Simulation summary

PdGa2S4 [P21/c]
functional: r2SCAN+rVV10
cell volume per atom: 20.9 A^3/atom

PbF2 (lead fluoride) [No. 189]
functional: r2SCAN+rVV10
cell volume per atom: 15.3 A^3/atom
measured: PbF2 (Fm-3m): volume 18.02 Å³/atom (diffraction)